{"formula": "Sc3CuAl3Sn2", "sg": "P-62m", "xc": "r2SCAN meta-GGA", "formation energy from the elements [eV per atom]": -0.53}
{"formula": "Y2Pt3Al4Ge", "sg": "P-4m2", "xc": "r2SCAN meta-GGA", "formation energy from the elements [eV per atom]": -1.04}
{"formula": "Sc2HfGa", "sg": "P4/mmm", "xc": "r2SCAN meta-GGA", "formation energy from the elements [eV per atom]": -0.31}
{"formula": "NaGdF4", "sg": "I41/amd", "xc": "r2SCAN meta-GGA", "formation energy from the elements [eV per atom]": -3.93, "experiment": "NaGdF4 (alloy, P-6): formation enthalpy -2306 kJ/mol (298 K, oxide melt solution calorimetry)"}
{"formula": "Fr2AgAsI6", "sg": "Fm-3m", "xc": "r2SCAN+rVV10", "formation energy from the elements [eV per atom]": -0.86}
{"formula": "NbGaSi", "sg": "Cmcm", "xc": "r2SCAN meta-GGA", "formation energy from the elements [eV per atom]": -0.48}
{"formula": "La4Mg3", "sg": "I4/mmm", "xc": "r2SCAN meta-GGA", "formation energy from the elements [eV per atom]": -0.04}
{"formula": "Zr5CuIn4", "sg": "P4/mmm", "xc": "r2SCAN meta-GGA", "formation energy from the elements [eV per atom]": -0.37}
{"formula": "Li5PuO5", "sg": "C2/m", "xc": "r2SCAN meta-GGA", "formation energy from the elements [eV per atom]": -2.40}
{"formula": "La2Ag2O2SeS", "sg": "P4mm", "xc": "r2SCAN meta-GGA", "formation energy from the elements [eV per atom]": -2.22}
{"formula": "Cu2GaTeSe2", "sg": "Cc", "xc": "r2SCAN meta-GGA", "formation energy from the elements [eV per atom]": -0.39}
{"formula": "Cs3AcNp2O9", "sg": "P-3m1", "xc": "r2SCAN meta-GGA", "formation energy from the elements [eV per atom]": -2.89}
{"formula": "CuFe2Ti3(PO4)6", "sg": "P1", "xc": "r2SCAN+U", "formation energy from the elements [eV per atom]": -2.52}
{"formula": "PaU4O10", "sg": "I4/m", "xc": "r2SCAN+U", "formation energy from the elements [eV per atom]": -3.75}
{"formula": "Cs2NpI5Br", "sg": "I4mm", "xc": "r2SCAN+U", "formation energy from the elements [eV per atom]": -1.56}
{"formula": "Ni4Zn", "sg": "I4/m", "xc": "r2SCAN meta-GGA", "formation energy from the elements [eV per atom]": -0.08}